Task: estimate the PBE+D3 result for a sheet of BiSbTe3 in C2/m (1 layer).
Answer: EA 4.17 eV

Q: What does BLYP+D3(BJ) give for zinc-blende cadmium selenide(110) surface in No. 216 (4.3 Å thick layer)?
A: The IP is 5.42 eV.
In experiments on CdSe (wurtzite, P63mc), the ionisation energy is 6.62 eV ((110) face, photothreshold).

Task: estimate the LDA result for wurtzite GaAs in P63mc.
Answer: lattice parameter a 3.946 Å and c lattice constant 6.510 Å
Experimentally, GaAs (P63mc) has a = 3.989, c = 6.564 Å (powder).

Task: estimate the r²SCAN result for antifluorite diiridium phosphide(111) surface (19.4 Å thick layer).
Answer: calculated bandgap 0.00 eV

Q: What does PBE give for a (110) slab of tetragonal HZO (HfZrO₄) in No. 88 (3.6 Å thick layer)?
A: The calculated minimum vertical band gap is 3.779 eV.

Task: estimate the TPSS result for the (001) surface of OsSbS in P21/c (11.6 Å film).
Answer: work function φ 4.54 eV

Q: What does r²SCAN give for monoclinic Pt1 Se1 Te1(010) surface in No. 8 (5.9 Å thick layer)?
A: The calculated bandgap is 0.00 eV.

Task: estimate the PBE result for monoclinic Al4 Ta1 Ti1(100) surface in No. 10 (12.1 Å thick layer) (remark: doubtful: it includes the strain energy of another functional's geometry).
Answer: surface energy σ 1.69 J/m²

Task: estimate the PBE result for hexagonal In1 Ni4 Sb1(112̄0) surface in No. 187 (4.3 Å thick layer).
Answer: average nearest-neighbor distance ⟨d_NN⟩ 2.530 Å, film thickness t from the outermost nuclear positions 3.021 Å and shortest interatomic contact 2.505 Å

Q: What does PBEsol give for L10 PdAu(110) surface (12.0 Å thick layer)?
A: The average nearest-neighbor distance ⟨d_NN⟩ is 2.798 Å, the film thickness t from the outermost nuclear positions is 10.02 Å and the shortest interatomic contact is 2.780 Å.

Q: What does r²SCAN give for Zr3CN2 in I4/mmm?
A: The electronic DOS in a window of about ±0.2 eV centered on the Fermi energy is 0.247 states/eV per atom.

Task: estimate the PBEsol result for P substituting for C (next to 1 In and 3 V) in InVC2 in R3m (7.14% P) (remark: doubtful).
Answer: total spin moment per cell 0.485 Bohr magnetons and maximum spin magnetic moment on a single atom 0.078 Bohr magnetons

Task: estimate the MACE-MPA-0 (machine-learned potential) result for Mg2H4MoWO10 in P1.
Answer: shear sound speed (polycrystalline) 2.739 km s⁻¹ and Debye temperature (elastic) 391.1 K

Task: estimate the r²SCAN result for a fluorine-on-oxygen substitution (site 4 of 4) in monoclinic Mg7 O8 Zn1 in No. 10 (on 1 of 16 sublattice sites).
Answer: energy of substitution 2.79 eV

Task: estimate the PBE result for Ti3CN2 in Immm (remark: doubtful: it includes the strain energy of another functional's geometry).
Answer: formation energy per atom -1.48 eV atom⁻¹

Task: estimate the r2SCAN+D3(BJ)-ATM result for tetragonal Ge3 S8 Sn1 in No. 121.
Answer: frequency of the highest optical mode at Γ in the computed cell 447.7 cm-1 and mixing energy relative to GeS₂ and SnS₂ in the P42/nmc structure 5.949 meV per atom

Task: estimate the rev-vdW-DF2 result for an arsenic-on-sulfur substitution in hexagonal S1 Te1 W1 in No. 187 (on 1 of 8 sublattice sites).
Answer: energy of substitution 1.50 eV

Q: What does PBE give for B2 nickel monoaluminide(110) surface in No. 221 (12.3 Å thick layer)?
A: The average nearest-neighbor distance ⟨d_NN⟩ is 2.472 Å, the film thickness t from the outermost nuclear positions is 10.39 Å and the shortest interatomic contact is 2.416 Å.

Q: What does MACE-MPA-0 (machine-learned potential) give for rhombohedral C2 Cr1 Ta1 in No. 166?
A: The c44 is 161.7 GPa, the Poisson's ratio (Hill) is 0.267, the longitudinal wave velocity of the polycrystalline aggregate is 6.648 km s⁻¹, the shear sound speed (polycrystalline) is 3.747 km s⁻¹ and the Debye temperature (elastic) is 581.6 K.

Task: estimate the revPBE+D3 result for a 2D sheet of rhombohedral Bi1 I6 Sb1 in No. 146 (1 monolayer).
Answer: IP 5.86 eV

Task: estimate the PBE result for monoclinic Ge1 Hf2 N8 Si3 in No. 8 (remark: doubtful: the cell and its end members may not have kept one structure).
Answer: mixing energy relative to Ge₃Si₃N₈ and Hf₃Si₃N₈ in the Imm2 structure 69.41 meV per atom

Task: estimate the r2SCAN+rVV10 result for a 2D sheet of trigonal Ge2 Sb2 Se5 in No. 164 (2-layer slab).
Answer: IP 5.04 eV

Q: What does PBE give for a neutral platinum monovacancy in cubic Pd1 Pt1 Si1 in No. 216 (24-atom simulation cell)?
A: The electronic DOS in a window of about ±0.4 eV centered on the Fermi energy is 0.419 states/eV per atom.

Q: What does PBE0@PBE give for a (112̄0) slab of rhombohedral yttrium orthoaluminate (YAlO₃) in No. 167 (10.6 Å thick layer)?
A: The calculated bandgap is 6.38 eV.

Task: estimate the PBE result for the (110) surface of LiZnP in F-43m (10.2 Å film).
Answer: surface energy σ 0.59 J/m²

Task: estimate the HSE06@PBE result for wurtzite zinc sulfide(101̄0) surface in No. 186 (9.8 Å thick layer).
Answer: EA 3.25 eV
In the lab, ZnS (zincblende, F-43m) shows an electron affinity of 3.9 eV.

Task: estimate the PBE result for trigonal Al2 As2 Ga1 P1(112̄0) surface in No. 156 (4.0 Å thick layer) (remark: doubtful: it includes the strain energy of another functional's geometry).
Answer: surface energy σ 0.56 J/m²

Task: estimate the PBEsol result for a 2D sheet of Nb2 Se5 Te3 W2 (remark: doubtful: the gap is so narrow that the bands may be crossed or inverted).
Answer: calculated bandgap 0.02 eV

Task: estimate the RPBE result for face-centered cubic gold.
Answer: bulk elastic modulus 122 GPa
As measured, Au (Fm-3m) has a bulk modulus of 166 GPa (approximate).

Task: estimate the HSE06 result for tetragonal Hg5 Se4 Te1(100) surface in No. 119 (4.4 Å thick layer).
Answer: IP 5.66 eV

Q: What does rSCAN give for Pd substituting for Ir in LiIrGa2 in I4/mmm (under +1.5% of biaxial strain in the (001) plane, 25% Pd)?
A: The electronic DOS in a window of about ±0.4 eV centered on the Fermi energy is 0.346 states/eV per atom.

Task: estimate the r²SCAN result for a neutral B-on-Cu antisite in CuBS2 in I-42d (32-atom cell).
Answer: mean radial displacement of the defect's first coordination shell (positive outward) -0.221 Å and largest displacement magnitude among host-lattice atoms 0.227 Å